First-principles data

RhV (space group Cmcm) by HSE06 -> calculated energy gap 0.00 eV
half-Heusler SnPdHf by PBEsol+SOC -> calculated energy gap 0.39 eV
TlGa3Al2N6 (space group P3m1) by HISS -> calculated energy gap 1.84 eV
ZnGaInO$_{4}$ (space group R3m), +3% shear, axes [0001] and [11$\bar{2}$0] by HSE06 -> calculated energy gap 2.94 eV [experimental value: unstrained ZnGaInO4 (R-3m): band gap = 3.27 eV (powder, optical gap)]
SrB$_{2}$O$_{4}$ (space group Cccm) by r2SCAN -> calculated energy gap 5.59 eV
BiVBaO$_{6}$ (space group P312) by r²SCAN0+SOC -> calculated energy gap 3.29 eV
Lu5TlWO12 (space group P1) by HSE06 -> calculated energy gap 4.05 eV
ZnCuNiMg (space group F$\bar{4}$3m), at a pressure of 7.5 GPa by HSE06 -> calculated energy gap 0.00 eV
Hf$_{2}$SiN (space group P6$_{3}$/mmc) by TM -> calculated energy gap 0.00 eV
ordered Ge$_{0.3}$Si$_{0.7}$ (space group Imm2), +1% strain along the [010] axis, no transverse cell relaxation by r²SCAN+rVV10 -> calculated energy gap 0.54 eV [experimental value: Ge0.3Si0.7 (alloy, amorphous): optical gap = 1.55 eV (film, hydrogenated (a-Si1-xGex:H), glow discharge)]
Ga$_{2}$InLuN$_{4}$ (space group I$\bar{4}$) by mBEEF -> calculated energy gap 1.90 eV
CaGe3S4 (space group Pm), -1.2% biaxial strain in the (010) plane by LDA (remark: doubtful: the cells may differ in a second way, such as a distortion that only some of them made, so their differences needn't come from the stated change) -> calculated energy gap 0.52 eV
ZnLu$_{2}$La (space group P4mm), keeping the LaSc$_{2}$Zn lattice by r2SCAN -> calculated energy gap 0.00 eV
ordered BeTe$_{0.75}$Se$_{0.25}$ (space group Amm2) by HSE06 -> calculated energy gap 2.58 eV
ordered Ga$_{0.5}$Al$_{1.5}$NAs (space group P3m1), keeping the GaAl$_{3}$N$_{2}$P$_{2}$ lattice by sX-LDA -> calculated energy gap 0.00 eV
L12 Pd$_{3}$Cr (space group Pm$\bar{3}$m), +2.25% shear, axes [110] and [001] by BLYP (remark: not the ground state) -> calculated energy gap 0.00 eV
CoYGe (space group P4/nmm) by optPBE-vdW -> calculated energy gap 0.00 eV [experimental value: CoYGe (Pnma): band gap = 0 eV (a metal, no gap)]
HfH$_{2}$Se$_{2}$ (space group C2/m) by HSE06+D3(BJ) -> calculated energy gap 1.11 eV
TiZrHfBa$_{3}$O$_{9}$ (space group P3m1), (0001) biaxial strain, ε = +2% by LAK -> calculated energy gap 3.05 eV
Sn$_{7}$Ge$_{4}$Si (space group P3m1) by HSE12s -> calculated energy gap 0.00 eV
CaO$_{3}$ (space group Aea2) by HSE06 -> calculated energy gap 4.77 eV
PdTiSi (space group P6$_{3}$mc) by HSE06 -> calculated energy gap 0.00 eV
WSi (space group P2$_{1}$3), keeping the CrSi lattice by HSE12s -> calculated energy gap 0.00 eV
Bi2O2Te (space group I4/mmm), +1.6% biaxial strain in the (110) plane by PBEsol+D3 -> calculated energy gap 0.00 eV